Calculated properties

Q: What does r2SCAN give for Mn2Ni3Ge (R-3m)?
A: The size of the Ni NMR quadrupolar coupling CQ is 14.2 MHz, the Ni NQR frequency ν_NQR (highest line) is 7.47 MHz, the Ge-site Vzz is -11.2 ×10²¹ V/m², the quadrupole asymmetry parameter for germanium is 0.00, the size of the Ge NMR quadrupolar coupling CQ is 53.0 MHz and the Ge NQR frequency ν_NQR (highest line) is 8.84 MHz.

Task: estimate the r2SCAN result for tetragonal ordered BaMg0.5Zn1.5Sn2 (P-4m2, no. 115).
Answer: heat of formation -0.49 eV per atom

Task: estimate the r2SCAN+rVV10 result for W2MoTe4Se2 (P-6m2).
Answer: pressure derivative of the band gap 50.5 meV/GPa, calculated volumetric deformation potential of the energy gap -1.60 eV, calculated logarithmic volume derivative of the minimum direct bandgap -1.60 eV and inverse volume compressibility 31.6 GPa

Task: estimate the r2SCAN result for tetragonal Ba4ZnTiTa2O12 (P4/mmm, no. 123).
Answer: hull distance 18 meV per atom, E_coh 6.38 eV per atom, density 7.51 g/cm³ and formation enthalpy with spin-orbit coupling -3.164 eV per atom

Q: What does r2SCAN+rVV10 give for monoclinic Ga2AlTe3 (gallium aluminum telluride) (C2/m, no. 12)?
A: The B0 is 23 GPa.

Task: estimate the r2SCAN result for orthorhombic intermetallic PrPdSn (Pnma, no. 62).
Answer: ε2 at 0.5 eV excluding the intraband (Drude) term 35, ε2 at 0.75 eV excluding the intraband (Drude) term 21, ε2 at 1 eV excluding the intraband (Drude) term 23, ε2 at 1.25 eV excluding the intraband (Drude) term 24, ε2 at 1.5 eV excluding the intraband (Drude) term 17 and ε2 at 2 eV excluding the intraband (Drude) term 13

Task: estimate the r2SCAN result for TbCuIn (P-62m).
Answer: reflectance dip wavelength 420 nm and reflectivity at the dip wavelength 43 %

When (C4N2S6F4)(AsF6)2 (P-1) is measured, the volume is 14.55 Å³/atom (173 K, diffraction).
Q: What does r2SCAN+rVV10 give for (C4N2S6F4)(AsF6)2 (P-1)?
A: The volume per atom is 13.8 Å³/atom.

Task: estimate the r2SCAN result for orthorhombic intermetallic V3Mo2Ru (Cmmm, no. 65).
Answer: small-sphere absorption in water over the 400–700 nm range 8.7 μm²/μm³ and small-sphere absorption in water over the 700–1350 nm range 3.6 μm²/μm³

Task: estimate the r2SCAN result for tetragonal KAu2O4 (potassium gold oxide) (I41/a, no. 88).
Answer: size of the O NMR quadrupolar coupling CQ 6.89 MHz and O NQR frequency ν_NQR (highest line) 1.95 MHz

Task: estimate the r2SCAN result for CrFeB2 (Pmc21).
Answer: average Bader volume of Cr 8.5 Å3, average Bader volume of Fe 9.2 Å3 and average Bader volume of B 7.8 Å3

Task: estimate the r2SCAN result for cubic La4Rh12B3As (Im-3m, no. 229).
Answer: average Bader volume of La 18.9 Å3, average Bader volume of Rh 18.2 Å3, average Bader volume of B 6.8 Å3 and average Bader volume of As 14.1 Å3